First-principles data

Formula & Symmetry & System & Theory & Remark & Calculated smallest direct gap [eV] & expt. \\
\hline
Rb2PdC2 & P-3m1 & on the lattice of K2PdC2 & r2SCAN meta-GGA & - & 1.853 & unstrained Rb2PdC2 (P-3m1): smallest direct gap = 2.77 eV (powder, diffuse reflectance) \\
cubic Au₂S & Pn3̄m, #224 & at 1.5 GPa & HSE06 hybrid DFT & - & 2.841 & - \\
arsenopyrite (FeAsS) & - & -4.5% biaxial strain in the (100) plane & LDA (VWN) & doubtful & 0.869 & unstrained FeAsS (P21/c): band gap = 0.78 eV \\
trigonal YScGaN₃ & P3m1, #156 & +1.5% biaxial strain in the (0001) plane & PBEsol0 & - & 3.738 & - \\
InLuO3 & R32 & - & r2SCANh & - & 3.786 & - \\
tetragonal RbGeBr₂I & P4/mmm, #123 & - & PBE+D3(BJ)-ATM & - & 0.279 & - \\
rock-salt KF & - & - & PBE+D3(BJ) & - & 6.161 & band gap = 10.5 eV \\
BaSrZr2O6 & Amm2 & - & HSE06 hybrid DFT & - & 5.176 & - \\